Simulation summary

## Zn₂GeSe₄ in I4̄2m
r2SCAN+rVV10 results
atomic volume: 24.0 Å³/atom

## GeVO(PO4) in Pna21, (001) surface
r²SCAN results
remark: may be polar
surface energy: 0.48 J m-2

## (101̄) Cs₂Sb₃Te₆ surface in C2/m
r2SCAN+rVV10 results
electron work function: 4.29 eV

## ZrTaNi6 in P-6m2, (0001) surface
the study of adsorption in HSE06+D4 (starting from r2SCAN's structures) results
remark: on one of two sides that nearly tie
adsorption energy ΔE_H calculated with HSE06+D4: -0.92 eV
adsorption energy ΔE_S calculated with HSE06+D4: -2.83 eV
E_ads(H) − E_ads(S) (HSE06+D4): 1.91 eV

## HgCd₅O₆ in C2/m
r²SCAN results
calculated density: 8.96 g cm⁻³
decomposition energy (negative if stable): 40 meV per atom
cohesive energy: 2.97 eV atom⁻¹

## Li₃IrO₄ in Cmmm
r²SCAN results
calculated E_g^dir: 1.06 eV

## chalcopyrite magnesium silicon arsenide in I4̄2d
an optimally tuned hybrid with spin-orbit coupling results
calculated E_gap: 1.97 eV
expt.: band gap = 1.83 eV

## CoSi₃P₃ in P2₁
r2SCAN+rVV10 results
E_form: -0.34 eV atom⁻¹

## CuIn₃Se₅ in P1
r2SCAN+rVV10 results
E_form: -0.61 eV atom⁻¹

## Ba₂Sc₂O₅ in Ima2
r²SCAN results
hole self-trapping energy: 0.40 eV
self-trapped hole level depth: 1.26 eV
depth of the self-trapped hole level on O: 1.26 eV

## Ba₂Hf₃O₈ in C2/m, Mg at an interstitial site
r²SCAN results
remark: may include the filling of a band
binding energy E_b of one inserted Mg atom: -2.83 eV
voltage for inserting one magnesium atom: -1.42 V

## (111) TmPt₂Cu surface in P4/mmm
RPBE results
E_ad of O using RPBE: 0.66 eV
adsorption energy of CO calculated with the RPBE functional: -1.22 eV
RPBE-calculated ΔE_ads(O) − ΔE_ads(CO): 1.881 eV

## Co₁₆Ge₇VO₃₂ in P4̄3m
HSE06 results
calculated E_gap: 2.45 eV

## Sr12Co5SnSi12O42 in P1
r2SCAN+U results
calculated band-gap energy (incl. SOC): 3.57 eV

## Ag₈Hg₇CrSb₈Se₁₆ in P1
r2SCAN+rVV10 results
E_form: -0.12 eV atom⁻¹

## Th₂Cu₂In in Cmmm
PBEsol results
bulk modulus B: 87 GPa